## LuScTa2O8 in Cm
SevenNet-0 (machine-learned potential) results
V/N: 15 Å3/atom

## α-CdSO4(100) slab in Pmn2_1, film thickness 13.2 Å
DFT (PBE) results
ionization potential: 7.6 eV

## Ni3Zn3Ge2 in Pmm2, Si substituting for Ge (site 1 of 2), 25% Si
vdW-DF2 results
density of electronic states g(E) within roughly 0.4 eV on either side of the Fermi level: 0.407 states/eV per atom

## Mg3ZnO4 in P2_1/m, phosphorus dopant on an oxygen site (next to 3 Mg and 3 Zn), 1 in every 16 substituted
vdW-DF-C09 results
remark: doubtful: it includes the strain energy of another functional's geometry
substitutional energy: 7.7 eV

## CuAlNCl(11-20) slab in P3m1, film thickness 9.7 Å
DFT (PBE) results
conduction band minimum below the vacuum level: 3.8 eV

## Pd in Fm-3m, (001) surface, 9.8 Å film
rVV10 results
calculated band gap: 0.0 eV
lab value: bulk Pd (Fm-3m): band gap = 0 eV (a metal, no gap)

## Ga3P2Sb(11-20) slab in P3m1, film thickness 6.0 Å
DFT (PBE) results
conduction band minimum below the vacuum level: 4.9 eV

## GaAlO3 in Cm, N substituting for O (next to 3 Ga), 16.7% N
DFT (PBE) results
total spin magnetic moment of the cell: 1 Bohr magnetons
highest spin moment of any atom: 0.555 Bohr magnetons

## Ga4N3P in P3m1, zinc dopant on a gallium site (site 2 of 4), 1 in every 16 substituted
DFT (PBEsol) results
substitutional energy: 0.0 eV

## TiSnO4 in F-43m, antimony dopant on a titanium site, 1 in every 4 substituted
DFT (PBEsol) results
lattice constant a: 8.698 angstrom
⟨d_NN⟩ (dopant site, 4-fold coordination): 1.920 angstrom
relative change in mean atomic volume: 3.198 %

## Al13Os4 in P-1, cadmium dopant on an aluminum site (site 7 of 7), 1 in every 26 substituted
DFT (PBE) results
substitutional energy: 1.6 eV

## CoNiGeSi in P21
DFT (PBE) results
V/N: 12 Å3/atom

## AuSn2In2 in C2, lithium dopant on a gold site (site 1 of 2), 1 in every 6 substituted
r2SCAN meta-GGA results
lattice constant a: 6.504 angstrom
lattice parameter b: 12.03 angstrom
c lattice constant: 6.418 angstrom
⟨d_NN⟩ (dopant site, 8-fold coordination): 2.873 angstrom
relative change in mean atomic volume: -0.026 %

## Li2ZrTeO6 in R3
RPBE results
calculated largest spacing between adjacent energy levels near the Fermi level: 2.853 eV
calculated E_gap (HOMO-LUMO): 2.853 eV
lab value: band gap = 4.06 eV

## Ge3Si in Cm, neutral vacant silicon site (site 1 of 3), in the germanium-rich limit, using a cell of 36 atoms
MACE-MPA-0 (machine-learned potential) results
defect formation enthalpy ΔH_f: 2.1 eV

## Cd2TeS in P-4m2, neutral Te interstitial, 32-atom cell, from the pure elements
DFT-LDA results
remark: doubtful: it includes the strain energy of another functional's geometry
defect formation enthalpy ΔH_f: 0.6 eV

## ThPt2Si2 in P4/nmm, (100) surface, 4.3 Å film
r2SCAN meta-GGA results
electron work function: 4.3 eV

## LiRh2As(110) slab in Fm-3m, film thickness 10.3 Å
SevenNet-0 (machine-learned potential) results
specific surface energy: 1.1 J/m²

## CoNiSi2 in P2_1
DFT-LDA results
remark: doubtful: it includes the strain energy of another functional's geometry
E_f: -0.7 eV atom⁻¹

## WMoSi4, (100) surface slab, ~8 Å thick ({001} of the parent tetragonal lattice), outermost Si replaced by Al
DFT (PBE) results
mean nearest-neighbor separation: 2.607 angstrom
vertical height h between the lowest and highest atoms: 6.624 angstrom
distance from a substituted site to the nearest host atom in the film: 2.635 angstrom

## L10 PdHg, aluminum dopant on a mercury site, 1 in every 16 substituted
DFT (PBEsol) results
density of electronic states g(E) within roughly 0.4 eV on either side of the Fermi level: 0.311 states/eV per atom

## Ga3Al2Sb5 in Imm2
PET-OMAD-S (machine-learned potential) results
E_f: -0.1 eV atom⁻¹

## Sc2AlN3(001) slab in Immm, film thickness 9.2 Å
DFT (PBEsol) results
mean nearest-neighbor separation: 2.051 angstrom
slab thickness between the outermost nuclei: 7.400 angstrom
minimum atomic pair distance r_min: 1.961 angstrom

## alpha-ZrSi(100) slab in Pnma, film thickness 10.4 Å
r2SCAN meta-GGA results
remark: doubtful: it includes the strain energy of another functional's geometry
specific surface energy: 2.5 J/m²